DFT results

With PBEsol, we obtain for vacancy-ordered double perovskite Cs2TeI6 a V/N of 43.5 Å³ per atom.

Calculations on tetragonal TiNbCP in P4/mmm with PBE yield a V/N of 13.4 Å³ per atom.

Calculations on ZrTe in P-6m2 (+2.4% uniaxial strain along [0001]) with PBE yield a V/N of 24.2 Å³ per atom. In experiments on unstrained ZrTe (P-6m2), the volume is 23.63 Å³/atom (diffraction).

With PBEsol, we obtain for cubic ScN (+0.8% uniaxial deformation along [110]) a V/N of 11.2 Å³ per atom. When unstrained ScN (Fm-3m) is measured, the volume is 11.46 Å³/atom (diffraction).

Calculations on fcc Ir (+2.4% uniaxial deformation along [001]) with PBEsol+SOC yield a V/N of 14.3 Å³ per atom. Experiment gives unstrained Ir (Fm-3m) a volume of 14.15 Å³/atom (diffraction).

Calculations on B2 PdCu (-2% uniaxial deformation along [110]) with PBEsol yield a V/N of 12.9 Å³ per atom. Experimentally, unstrained PdCu (Pm-3m) has a volume of 13.34 Å³/atom (diffraction).

With r2SCAN, we obtain for marcasite-type OsP2 a V/N of 14.8 Å³ per atom. Experimentally, it has a volume of 14.64 Å³/atom (diffraction).

With PET-OMat-S (machine-learned potential), we obtain for GaAl2P2Sb in P3m1 (+3% uniaxial strain along [0001]) a V/N of 24.0 Å³ per atom.

With LDA, we obtain for rock-salt CaSe in Fm-3m a V/N of 24.3 Å³ per atom.

With PET-OMat-S (machine-learned potential), we obtain for antifluorite Li2Te in Fm-3m (at 1.5 GPa) a V/N of 21.8 Å³ per atom. In the lab, Li2Te (Fm-3m) at ambient pressure shows a volume of 22.93 Å³/atom (diffraction).

Calculations on alpha-LiAlO2 in R-3m with PBEsol yield a V/N of 8.0 Å³ per atom. As measured, LiAlO2 (P41212) has a volume of 10.43 Å³/atom (345 K, diffraction).

Calculations on AuCd-type MoPt ((010)-plane biaxial strain: +0.75%) with MACE-MPA-0 (machine-learned potential) yield a V/N of 15.4 Å³ per atom.

Calculations on trigonal ordered CdS0.5Te0.5 in P3m1 with PET-OMAD-S (machine-learned potential) yield a V/N of 29.3 Å³ per atom.

With PBE, we obtain for wurtzite SiC a V/N of 10.6 Å³ per atom. Experiment gives it a volume of 10.34 Å³/atom (diffraction).

With PBE+D3(BJ), we obtain for NaAlSi in P4/nmm (+2% biaxial strain in the (001) plane) a V/N of 20.5 Å³ per atom. Experimentally, unstrained NaAlSi (P4/nmm) has a volume of 21.03 Å³/atom (diffraction).

Calculations on cubic diamond (C) (+0.8% uniaxial deformation along [001]) with PET-OMAD-S (machine-learned potential) yield a V/N of 5.6 Å³ per atom. Measurements on unstrained C (Fd-3m) find a volume of 5.67 Å³/atom (diffraction).

Calculations on cadmoselite (CdSe) with rSCAN yield a V/N of 28.7 Å³ per atom. When it is measured, the volume is 28.05 Å³/atom (diffraction).

Calculations on rhombohedral SnP3 in R-3m with r2SCAN yield a V/N of 21.3 Å³ per atom. As measured, SnP3 (R-3m) has a volume of 20.65 Å³/atom (diffraction).

Calculations on Al in Fm-3m (at 9 GPa) with PBE yield a V/N of 15.0 Å³ per atom. In experiments on Al (Fm-3m) at ambient pressure, the volume is 16.60 Å³/atom (diffraction).

Calculations on A15 V3Au with PBE yield a V/N of 14.4 Å³ per atom. In experiments on V3Au (Pm-3m), the volume is 15.57 Å³/atom (diffraction).

Calculations on zinc blende GaAs in F-43m (P = 3 GPa) with PBEsol yield a V/N of 21.8 Å³ per atom. As measured, GaAs (F-43m) at ambient pressure has a volume of 22.59 Å³/atom (diffraction).

Calculations on rhombohedral ordered Mg0.5Zn0.5Se in R-3m (-3.6% uniaxial deformation along [0001]) with PBE yield a V/N of 19.8 Å³ per atom.

Calculations on hexagonal InCu2Sb in P-6m2 with vdW-DF-cx yield a V/N of 19.0 Å³ per atom.

Calculations on stishovite (SiO2) with r2SCAN yield a V/N of 7.8 Å³ per atom. When it is measured, the volume is 7.75 Å³/atom (diffraction).